First-principles data

4Hb-tantalum(IV) sulfide, +1.5% uniaxial strain along [1-100] by r²SCAN+rVV10 → DOS within ~0.4 eV of EF 0.511 states/eV per atom
CdCo3Ca2 [R-3m], spins up-up-down by HISS (remark: doubtful) → total energy relative to the calculation initialised with parallel magnetic moments 115.5 meV per Co atom
Ta2P [Pnma] by rev-vdW-DF2 → DOS within ~0.4 eV of EF 0.560 states/eV per atom
Mo2Lu2C3 [C2/m], -0.75% biaxial strain in the (001) plane by DFT-LDA → DOS within ~0.2 eV of EF 0.314 states/eV per atom
C2Cl3N [P2_1/c], at 1.5 GPa by GAM → electron effective mass 1.58 m_0
silver tetrathioarsenate [Pmn2_1], -1% biaxial strain in the (100) plane by r²SCAN+D4 → theoretical min. direct gap 0.939 eV
monteponite (cadmium(II) oxide), -2% biaxial strain in the (001) plane by GGA-PBEsol → DOS within ~0.2 eV of EF 0.129 states/eV per atom, strain-induced change in total energy 7.392 meV/atom, mean in-plane stress σ∥ (positive = tensile) -4.846 GPa
CsCl-type GaNi by r²SCAN → V/N 11.9 A^3/atom [observed: volume = 12.09 Å³/atom (diffraction)]
Co8P8Te5Se3 [P1], -3% biaxial strain in the (001) plane, other dimensions held by r²SCAN (remark: doubtful: the cell isn't fully relaxed) → electron effective mass 1.34 m_0
CaGe2O5 [P-1] by r²SCAN → theoretical band gap 3.36 eV
Zr3O [R-3c], +1.5% uniaxial strain along [11-20] by r²SCAN → cell length a 5.652 Å, c-axis lattice parameter 15.53 Å, density ρ 6.649 g/cm3, mean NN distance 2.266 Å, shortest bond length from O to its first coordination sphere 2.257 Å, longest center-to-vertex distance in the O coordination polyhedron 2.288 Å [observed: unstrained Zr3O (R-3c): a = 5.63, c = 15.592 Å (diffraction)]
HfTiNi2Si2 [R3m], -1% biaxial strain in the (0001) plane by HSE → electron effective mass 0.57 m_0
Cu3Pb [I4/mmm] by PET-OMat-S (machine-learned potential) → structural energy difference relative to the Pmmn form 88.15 meV/atom
ZnRh5Fe4 [P4/mmm] by GGA-PBEsol → spectral reflectance at 589 nm 64.83 %, refractive index at 589 nm 3.731, extinction coefficient k at 589 nm 4.478, refractive index at 193 nm 1.260, extinction coefficient k at 193 nm 1.942
diantimony trioxide [P6_3mc], at 12 GPa by HSE → electron effective mass 0.32 m_0
GaCu2Mn [F-43m] by LDA+SOC → net magnetic moment μ 0.79 μB/atom
MoNbBa2O6 [Fm-3m], at 20 GPa by HSE (remark: not the ground state) → net magnetic moment μ 0.01 μB/atom
SnSc3O2 [P6_3/mmc] by HSE → DOS within ~0.4 eV of EF 0.362 states/eV per atom
TeSe [F-43m] by PET-OMAD-S (machine-learned potential) → structural energy difference relative to the P1 form 539.1 meV/atom
Ni7GaAs2 [I4/mmm], +2% biaxial strain in the (001) plane by DFT-LDA → DOS within ~0.2 eV of EF 0.580 states/eV per atom
In6ScMg [P4/mmm] by GGA-PBEsol (remark: without LO-TO splitting) → top zone-centre optical mode 177 1/cm
Hf3Pt2PdAl3 [P-62m] by HSE → ΔEf -1.08 eV per atom
In2Au4YCe [P4/mmm] by r²SCAN (remark: doubtful) → net magnetic moment μ 0.12 μB/atom
WCo3Si5 [I-4m2], +1.6% biaxial strain in the (001) plane, other dimensions held by r²SCAN → DOS within ~0.2 eV of EF 0.268 states/eV per atom, strain-induced change in total energy 9.417 meV/atom, mean in-plane stress σ∥ (positive = tensile) 6.972 GPa